| Crystal | Symmetry | System | Method | Remark | Result | measured |
|---|---|---|---|---|---|---|
| FePdNiPt | P4/mmm, tetragonal | +2.4% biaxial strain in the (001) plane, other dimensions held | r2SCAN | - | computed Eg 0.00 eV | - |
| SiO2 | P6222, hexagonal | -0.75% uniaxial strain along [1-100] | PBEsol | - | average Poisson strain 0.242 % | - |
| PbSiCSn | R3m, rhombohedral | - | LDA | - | formation enthalpy 0.48 eV per atom | - |
| RhCo2 | P-3m1 | +2% biaxial strain in the (0001) plane | PBEsol | - | magnetic moment 1.15 μB per atom | - |
| K2YTe2F | Cmmm, orthorhombic | - | PBE | - | harmonic mean of the directional hole effective masses 0.565 m_0 | - |
| MnFe3Ni12 | P4/mmm, tetragonal | +0.8% biaxial strain in the (001) plane | MEAM (force field) | - | volume per atom 11.3 Å³/atom | - |
| WIr3O8 | P2/m, monoclinic | - | PET-OMat-S (machine-learned potential) | without LO-TO splitting | maximum zone-center phonon frequency (no LO-TO splitting) 735 1/cm | - |
| defect chalcopyrite CdGa2Te4 | - | - | PBE+D3(BJ) | doubtful | average electron effective mass 0.31 m_0 | - |
| BaSrTi2O6 | Fm-3m, cubic | on the lattice of BaSrZr2O6 | WC | - | computed smallest direct gap 1.456 eV | BaSrTi2O6 (alloy, Pm-3m): smallest direct gap 3.96 eV (film, optical transmittance) |
| collinsite (Ca2MgH4P2O10) | - | - | PBEsol | - | formation enthalpy -2.37 eV per atom | - |
| Mg4AsI5 | P-62m, hexagonal | - | vdW-DF-cx | - | computed smallest direct gap 1.414 eV | - |
| YMnSe3 | P63/mmc, hexagonal | - | revTPSS | - | largest local spin magnetic moment μ_spin 3.849 μ_B | - |
| HfGeO4 | I41md, tetragonal | - | r2SCAN | - | average electron effective mass 0.36 m_0 | - |
| PdPtGeSi | Pm, monoclinic | -3.6% uniaxial strain along [001], other dimensions held | MACE-MPA-0 (machine-learned potential) | - | strain energy per atom 16.48 meV per atom; σ (uniaxial, tension positive) -9.905 GPa | - |
| Sr2FeCoO6 | Fm-3m, cubic | - | PBEsol | - | density of states within about 0.2 eV of the Fermi energy 0.437 states/eV per atom; electron spin polarization in an energy window around EF -62.95 %; largest local spin magnetic moment μ_spin 2.661 μ_B | - |
| full-Heusler AlTaFe2 | - | - | PW91 | doubtful: it includes the strain energy of another functional's geometry | formation enthalpy -0.45 eV per atom | - |
| NbV | Cmmm | +1.5% shear strain between [100] and [001] | PBE | - | density of states within about 0.2 eV of the Fermi energy 1.601 states/eV per atom; Fermi velocity averaged over the Fermi surface 3.994 10⁵ m/s; strain energy per atom -0.011 meV per atom; shear stress component 0.053 GPa | - |
| Cd4ZnSeS4 | Cm, monoclinic | +1.2% uniaxial strain along [010] | Stillinger-Weber (force field) | - | strain energy per atom 1.096 meV per atom; σ (uniaxial, tension positive) 1.200 GPa | - |
| In3AlB2N6 | Cm, monoclinic | at 2.5 GPa | PBEsol0 | - | computed Eg 2.46 eV | - |
| Pb8C7Ge | P3m1, trigonal | - | rev-vdW-DF2 | - | density of states within about 0.4 eV of the Fermi energy 0.231 states/eV per atom | - |
| Ca2ZnN2 | I4/mmm | - | r2SCAN+rVV10 | - | computed Eg 0.92 eV | optical gap 1.6 eV (roughly, an indirect gap, at 300 K, by diffuse reflectance, on a polycrystal) |
| SnSi4C5 | Imm2, orthorhombic | -0.5% biaxial strain in the (001) plane | GFN1-xTB (tight binding) | - | strain energy per atom 0.603 meV per atom; average in-plane normal stress (+ tensile, − compressive) -1.672 GPa | - |
| rutile SnO2 | P42/mnm | +0.5% biaxial strain in the (001) plane | LDA | without LO-TO splitting | maximum zone-center phonon frequency (no LO-TO splitting) 736 1/cm | unstrained SnO2 (rutile, P42/mnm): highest zone-centre phonon 782 cm⁻¹ (single crystal, B2g) |
| Cd2SSe | P3m1, trigonal | - | r2SCAN | - | lowest zone-center optical phonon frequency (negative if imaginary) 28.65 1/cm | - |
| La2ScInO6 | P4/mmm | - | PBEsol | - | crystallographic density Dx 6.537 g/cc; mean nearest-neighbour (NN) spacing 2.191 Å; a-axis lattice constant 4.080 Å; unit-cell parameter c 8.143 Å; mean distance d_avg of the 6 nearest atoms from the In site 2.052 Å | - |
| TaMo2 | I4/mmm | - | PBEsol | - | volume per atom 16.0 Å³/atom | - |
| TaWCN | Pmm2 | - | PBEsol | - | density of states within about 0.2 eV of the Fermi energy 0.085 states/eV per atom | - |
| Ge2SiN4 | P21/m, monoclinic | +1% uniaxial strain along [100] | PBEsol | - | volume per atom 11.9 Å³/atom | - |
| cubic PbTiO3 | Pm-3m, cubic | at 12 GPa | PBE | - | lowest zone-center optical phonon frequency (negative if imaginary) -115.4 1/cm | - |
| InGaPSb | R3m, rhombohedral | +0.75% uniaxial strain along [0001] | PBEsol | - | volume per atom 27.1 Å³/atom | - |
| GaLuO3 | R32, rhombohedral | - | r2SCAN | - | average electron effective mass 0.32 m_0 | - |
| In2GaAlN4 | P3m1, trigonal | at 6 GPa | PBE | - | volume per atom 13.1 Å³/atom | - |